First-principles data

crystal	symmetry	case	theory	remark	calculated electronic band gap [eV]	observed
PbGe3Te4	R3m	at 3 GPa	BEEF-vdW	-	0.64	-
Al3MnY3SiGe	P-6	spins alternating (0001) planes	HSE06	-	0.00	-
ReTa4Te10	Cm	-	HSE06	-	0.00	-
Ti4W5	P-3m1	+2% biaxial strain in the (10-10) plane, other dimensions held	HSE03	-	0.00	-
In8W	I4/mmm	-	HSE06	-	0.00	-
anatase titanium dioxide	-	+2.25% shear strain between [001] and [110]	DD-RSH-CAM	-	4.60	unstrained TiO2 (anatase, I41/amd): band gap = 3.2 eV
C2H18CdN2O12S2	P-1	at 1 GPa	B3LYP+SOC	-	6.81	-
FeNi3Cu4	I4/mmm	at 15 GPa	HSE06	-	0.00	-
Au2TlRbI4	I222	-	r2SCAN	-	2.78	-
Pt3CoFe2	Cmmm	-	vdW-DF2	-	0.00	-
BaAsO3	Fm-3m	-	SCAN+rVV10	-	0.66	-
ordered Mg0.25Cd0.5Zn0.25Te	R3m	R3m order with 30% unlike pairs	LDA	-	0.79	-
In7NAs6	R3m	-	N12	-	0.00	-
CuFe4Sc5	P4/mmm	-	HSE06	doubtful: the cell isn't fully relaxed	0.00	-
Ni5PdCo3Fe3	Pmm2	-	SOGGA	-	0.00	-
Cu2BaSiSe4	I222	-0.8% uniaxial strain along [100]	HSE06	-	1.76	unstrained Cu2BaSiSe4 (trigonal): band gap = 2.62 eV (single crystal)
Co6ZnGe	P4/mmm	no spin	LDA	-	0.00	-
AlFeNaH6	P312	-0.75% biaxial strain in the (0001) plane	B3LYP	-	3.55	-
Zr2CoNiSi2	C2/m	-	HSE12s	-	0.00	-
monoclinic silver carbonate	-	-	PBEsol	-	0.46	optical gap = 2.36 eV (from a Tauc plot for an indirect gap, at an unstated temperature, by diffuse reflectance, on a powder)
InScO3	P2/m	on the lattice of GaInO3	DD-RSH-CAM	-	4.64	-
GaScO3	Pmn2_1	-	GW (G0W0 from r2SCAN)	-	5.33	-
Co2Cr2VNb3	Cmmm	-	PBEsol	-	0.00	-
InSeBr (indium selenide bromide)	P6_3mc	-	HSE06+D3	-	2.61	-
LuBiO2	R-3m	-1.5% uniaxial strain along [0001]	PBEsol	-	0.00	-
CSe2 (carbon diselenide)	P4_2/mnm	-	HSE06+D3	doubtful: it relaxed to a cell whose proportions differ from the given one's by over 8%	3.26	-
AlZnNi4Ti2	P-3m1	-1.2% uniaxial strain along [1-100]	HISS	-	0.00	-
Zr2WSe3Te3	Cm	at 4 GPa	r2SCAN+rVV10	-	0.00	-
TaSe2 (tantalum diselenide)	R-3m	-0.8% biaxial strain in the (0001) plane	r2SCAN+rVV10	-	0.00	unstrained TaSe2 (2H, P63/mmc): band gap = 0 eV (a metal, no gap)
Au2SrGeO4	I222	-	revTPSS	-	0.49	-
SnNi6Sr2	C2/m	-	optB86b-vdW	-	0.00	-
MnB (manganese monoboride)	Cmcm	-1.6% biaxial strain in the (010) plane	vdW-DF2	-	0.00	unstrained MnB (Pnma): band gap = 0 eV (a metal, no gap)